Calculated properties

triclinic Ag3Ga2AlSeS5 (space group P1) by PET-OMat-S+D3(BJ) (machine-learned potential) => bulk elastic modulus 66 GPa
monoclinic CaMn2Bi2 (space group P2_1/m) by r2SCAN meta-GGA (remark: not the ground state) => bulk elastic modulus 44 GPa; vs lab value: CaMn2Bi2 (trigonal La2O3-type, P-3m1): bulk modulus = 38.6 GPa (single crystal, 296 K, single-crystal XRD compression curve)
tetragonal Ca3Ag2Zn (space group P4/mmm) by MACE-MPA-0 (machine-learned potential) => bulk elastic modulus 31 GPa
rhombohedral Fe4Co3 (space group R-3m) by DFT (PBEsol) => bulk elastic modulus 221 GPa
hexagonal Hf2Ta2AlC3 (space group P6_3/mmc) by HSE06 hybrid DFT => bulk elastic modulus 222 GPa
tetragonal Cu8Ni4InSn3 (space group I4mm) by PET-OMat-S (machine-learned potential) => bulk elastic modulus 127 GPa
hexagonal Mg3RuPd2Ge3 (space group P-62m) by HSE06 hybrid DFT => bulk elastic modulus 111 GPa
tetragonal Co5PdCu2O2 (space group I4/mmm) by SevenNet-0 (machine-learned potential) (remark: doubtful: it relaxed to a cell whose proportions differ from the given one's by over 8%) => bulk elastic modulus 559 GPa